First-principles data

When a Te-for-Br substitution (TeBr) in B1 sodium bromide (1 in 16) is calculated with r2SCAN+rVV10, the calculated widest gap near the Fermi level is 3.417 eV and the calculated gap between filled and empty levels is 0.000 eV. Experimentally, undoped NaBr (Fm-3m) has a band gap of 7.1 eV.

We ran PBEsol on a CdSe₂O₅(001) slab in #15 (7.8 Å film) and found that its calculated band gap is 3.1 eV.

When FeAs₂ (iron diarsenide) in #58 is calculated with rev-vdW-DF2, the calculated smallest direct gap is 0.460 eV.

When Au on a lattice site (AuPd) in face-centered cubic palladium (1 in 27) is calculated with PBE, the lattice constant a is 3.952 Å, the mean distance from the doped site to its 12 nearest neighbours is 2.806 Å and the change in volume per atom is 0.644 %.